{"formula": "ordered W0.5Mo0.5Se2", "sg": "No. 51", "case": "(001)-plane biaxial strain: +1%", "xc": "PBE", "calculated E_gap [eV]": 0.83, "observed": "W0.5Mo0.5Se2 (monolayer, P63/mmc): optical gap 1.57 eV (monolayer, 300 K, photoluminescence)"}
{"formula": "CoGe2NiTi2", "sg": "No. 31", "case": "(001)-plane biaxial strain: +2.4%, cell clamped out of plane", "xc": "PBE", "calculated E_gap [eV]": 0.00}
{"formula": "VCuI2F", "sg": "C2/m", "xc": "PBEsol", "calculated E_gap [eV]": 0.00}
{"formula": "BiGe2LiO6", "sg": "No. 123", "case": "P = 6 GPa", "xc": "HSE06+D3(BJ)", "calculated E_gap [eV]": 2.64}
{"formula": "AgNbO7Se2", "sg": "No. 63", "xc": "LDA+U", "calculated E_gap [eV]": 1.04, "observed": "band gap 3.12 eV (powder, 295 K, diffuse reflectance)"}
{"formula": "Hg3InNa8Pb4", "sg": "No. 187", "case": "(0001)-plane biaxial strain: +1.5%", "xc": "PBEsol+D3(BJ)", "calculated E_gap [eV]": 0.00}
{"formula": "TiSi4C5", "sg": "R3m", "case": "+1.2% biaxial strain in the (11-20) plane", "xc": "GFN1-xTB (tight binding)", "calculated E_gap [eV]": 0.43}
{"formula": "Nb2Se3", "sg": "No. 11", "xc": "r2SCAN", "calculated E_gap [eV]": 0.00, "observed": "band gap 0 eV (a metal, no gap)"}
{"formula": "ZrTi5N6", "sg": "C2/m", "case": "-2% biaxial strain in the (001) plane", "xc": "LAK", "calculated E_gap [eV]": 0.00}
{"formula": "Ni4ZnZr", "sg": "No. 216", "case": "under uniaxial strain of +1.6% in the [001] direction", "xc": "PW91", "calculated E_gap [eV]": 0.00}
{"formula": "Mg5O7Zn2", "sg": "No. 12", "xc": "HSE03", "calculated E_gap [eV]": 4.36}
{"formula": "CuAu-ordered GaAs0.5P0.5", "xc": "PBE", "calculated E_gap [eV]": 1.12, "observed": "GaAs0.5P0.5 (alloy, F-43m): band gap 2.05 eV"}
{"formula": "N8Si5Zr", "sg": "No. 6", "xc": "HSE06", "calculated E_gap [eV]": 3.86}
{"formula": "O3-sodium cobalt oxide", "sg": "No. 166", "xc": "GW (G0W0@PBE)", "calculated E_gap [eV]": 1.71}
{"formula": "niobium(V) oxychloride", "sg": "No. 136", "case": "(001)-plane biaxial strain: -3.6%", "xc": "PBE0", "calculated E_gap [eV]": 4.31}
{"formula": "ordered W0.5Mo0.5N", "sg": "No. 187", "case": "(0001)-plane biaxial strain: -1%", "xc": "PBE", "calculated E_gap [eV]": 0.00}